Computed values

crystal; space group; case; functional; volume per atom [Å³/atom]; experimental value
LiZnSO4F; C2/c; -; HSE06 hybrid DFT; 12; -
Hf2Sn; Cmmm; +1% (100) biaxial strain; HSEsol; 21; -
YZrAl4; F-43m; -; r2SCAN meta-GGA; 19; -
wurtzite Si0.5Ge0.5; -; +2.4% (0001) biaxial strain; GFN1-xTB (tight binding); 24; -
TiAs2O6Cl2; P-3; -; rVV10; 20; -
CoNi7; Fm-3m; -; DFT (PBEsol); 10; -
Cu2SiO3; Cmc2_1; +1.6% (100) biaxial strain; PET-MAD-S 1.6+D3(BJ) (machine-learned potential); 13; -
TaAu3; P4/mmm; -; DFT-LDA; 17; -
RhAg2; I4/mmm; -; DFT (PBEsol); 16; -
TaAs; I41md; +1% uniaxial strain along [001]; r2SCAN+SOC; 17; -
HfGeO4; I41/a; -; PET-OMat-S+D3(BJ) (machine-learned potential); 10; volume = 10.34 Å³/atom (diffraction)
Co2Zn2Ge; P-3m1; -; r2SCAN-L; 14; -
WTiMo2Te8; Pmm2; at 2 GPa; r2SCAN+rVV10; 25; -
ordered Hf0.5Zr0.5TaSi; Cm; -; PET-MAD-S 1.6 (machine-learned potential); 17; -
ordered AlP0.6As0.4; R3m; +1.2% (0001) biaxial strain; DFT (PBEsol); 22; -
NaYOsH6; F-43m; at 8 GPa; r2SCAN meta-GGA; 9; -
Ru3As7P5; P1; +2% uniaxial strain along [010]; r2SCAN meta-GGA; 18; -
NaBaAs; P63/mmc; -; r2SCAN meta-GGA; 31; -
ordered Ba0.5Ca0.5Ag2S2; C2/m; -; PET-OMAD-S+D3(BJ) (machine-learned potential); 21; -
Pd2Ag2Ga; Fmmm; -; r2SCAN-L; 16; -
SrAg2Te2; I4/mmm; -; DFT-LDA; 26; -
BaAl2Te4; Cccm; -; DFT (PBEsol); 34; BaAl2Te4 (P4/nbm): volume = 34.77 Å³/atom (diffraction)
ScTiGe; P4/nmm; -; r2SCAN+SOC; 18; -
LaInO3; P6_3/mmc; -2.4% (0001) biaxial strain; DFT (PBEsol); 15; unstrained LaInO3 (Pnma): volume = 13.97 Å³/atom (295 K, diffraction)
BaHgSn; P-6m2; -; WC; 32; BaHgSn (P63/mmc): volume = 33.17 Å³/atom (diffraction)
GaAl2N3; P-3m1; at 2 GPa; SevenNet-0 (machine-learned potential); 9; -
TiTa2Nb3; P4/mmm; +3% uniaxial strain parallel to [110]; r2SCAN meta-GGA; 18; -
K2RbOBr; P4/mmm; -; r2SCAN meta-GGA; 30; -
InF; P4/nmm; -; rVV10; 20; -
AgCuIn2Se4; I-4; at 4 GPa; r2SCAN meta-GGA; 25; -
Ag2P2O7; C2/m; -; MACE-MPA-0 (machine-learned potential); 14; -
TaRh2Al; Fm-3m; -; MACE-MPA-0 (machine-learned potential); 15; -